First-principles data

Pb$_{2}$SnCd$_{2}$S$_{5}$ in R3m, No. 160 by PET-MAD-S 1.6 (machine-learned potential) (remark: without LO-TO splitting) → top zone-centre optical mode 258 cm^-1
B20 iron monosilicide by PET-OMat-S (machine-learned potential) (remark: without LO-TO splitting) → top zone-centre optical mode 467 cm^-1 [expt.: highest zone-centre phonon 454 cm⁻¹ (cubic B20, single crystal, 4 K, far-infrared reflectivity)]
CoNi4Si10 in R-3m, -1% uniaxial strain along [0001] by MACE-MPA-0 (machine-learned potential) → total energy per atom referenced to zero strain 0.793 meV per atom, axial stress under uniaxial loading (tensile positive) -1.935 GPa
In3ScO6 in R3 by mBJ → CBM effective mass 0.37 m_e
PbSnTe$_{2}$ in P4/mmm, No. 123, ε_[100] = +0.75%, uniaxial by PBEsol → total energy per atom referenced to zero strain 0.280 meV per atom, axial stress under uniaxial loading (tensile positive) 0.389 GPa
SnC in R-3m by PBE → lowest Γ-point phonon frequency excluding acoustic modes (imaginary reported as negative) 76.17 cm^-1
MgZn$_{3}$O$_{4}$ in R3m, No. 160, ε_[1$\bar{1}$00] = -3%, uniaxial by PBEsol (remark: doubtful: the differences between the cells may be largely numerical noise or rounding) → directionally averaged hole effective mass (harmonic mean) 0.560 m_e
MgSiNSb in P3m1, No. 156 by revPBE → V/N 20.9 Å3/atom